First-principles data

Q: What does MACE-MPA-0 (machine-learned potential) give for tetragonal BiAlO3 in P4mm?
A: The V/N is 12 Å³/atom.

Q: What does AM05 give for orthorhombic Al4PAs3 in Pmm2?
A: The V/N is 23 Å³/atom.

Q: What does PET-OMat-S (machine-learned potential) give for tetragonal Pb2SeTe in P-4m2?
A: The V/N is 45 Å³/atom.

Task: estimate the SevenNet-l3i5 (machine-learned potential) result for triclinic BaPb2As2O8 in P1 (-1% biaxial strain in the (010) plane).
Answer: V/N 16 Å³/atom

Task: estimate the MACE-MPA-0 (machine-learned potential) result for K2PbSnCl6 in P4/mmm.
Answer: V/N 36 Å³/atom

Q: What does DFT-PBEsol give for hexagonal Lu2Ni12P7 in P-6 (+1.5% biaxial strain in the (0001) plane)?
A: The V/N is 12 Å³/atom.

Task: estimate the MACE-MPA-0 (machine-learned potential) result for tetragonal Ca2LaTaN4 in I-4m2.
Answer: V/N 14 Å³/atom

Q: What does DFT-PBEsol give for Mg2Re2O7 in Fd-3m?
A: The V/N is 11 Å³/atom.

Q: What does rigid-ion Morse (force field) give for orthorhombic Ba3Ti2O7 in Fmm2 (+1% biaxial strain in the (001) plane) (remark: doubtful)?
A: The V/N is 15 Å³/atom.

Task: estimate the PBE+D3(BJ) result for monoclinic NbSnSe2Te2 in P2/m (-3% biaxial strain in the (001) plane).
Answer: V/N 25 Å³/atom

Task: estimate the DFT-PBEsol result for rhombohedral GaAlB3N5 in R3m (-1.5% biaxial strain in the (11-20) plane).
Answer: V/N 8 Å³/atom

Task: estimate the PET-OMat-S (machine-learned potential) result for tetragonal W7Mo in P-4m2 (+3% uniaxial strain along [110]).
Answer: V/N 17 Å³/atom

Q: What does PET-MAD-S 1.6 (machine-learned potential) give for tetragonal Ba3HfSn2O9 in P4/mmm?
A: The V/N is 14 Å³/atom.

Q: What does CHGNet 0.3.0 (machine-learned potential) give for GeSi5C6 in P3m1 (+3% uniaxial strain along [11-20])?
A: The V/N is 11 Å³/atom.

Q: What does Stillinger-Weber (force field) give for trigonal Hg2ZnS2Se in P3m1 (-2% uniaxial strain along [1-100])?
A: The V/N is 24 Å³/atom.

Q: What does DFT (LDA) give for BaO in P4/nmm?
A: The V/N is 19 Å³/atom.

Task: estimate the DFT-r2SCAN result for Pb2Si3C3Sn2 in R3m.
Answer: V/N 20 Å³/atom

Task: estimate the DFT-PBEsol result for SC16 GaAs.
Answer: V/N 21 Å³/atom
In experiments on GaAs (F-43m), the volume is 22.59 Å³/atom (diffraction).

Task: estimate the DFT-PBEsol result for Th2Cu in I4/mcm.
Answer: V/N 24 Å³/atom
Measurements on it find a volume of 26.00 Å³/atom (diffraction).

Task: estimate the DFT (LDA) result for tetragonal Hf2SnSiO8 in I-4m2 (-3% biaxial strain in the (001) plane).
Answer: V/N 11 Å³/atom

Task: estimate the DFT-PBE result for orthorhombic K3SbS4 (+2% biaxial strain in the (001) plane).
Answer: V/N 32 Å³/atom
In the lab, unstrained K3SbS4 (Cmc21) shows a volume of 29.12 Å³/atom (diffraction).

Task: estimate the GFN1-xTB (tight binding) result for cubic TiO2 in Fd-3m (+3% biaxial strain in the (001) plane).
Answer: V/N 21 Å³/atom
Experimentally, unstrained TiO2 (P42/mnm) has a volume of 10.41 Å³/atom (diffraction).

Q: What does PET-OMAD-S (machine-learned potential) give for wurtzite InN in P63mc?
A: The V/N is 16 Å³/atom.
In the lab, it shows a volume of 15.39 Å³/atom (diffraction).

Task: estimate the PET-MAD-S 1.6 (machine-learned potential) result for cubic Cs2CdPbH6 in Fm-3m.
Answer: V/N 17 Å³/atom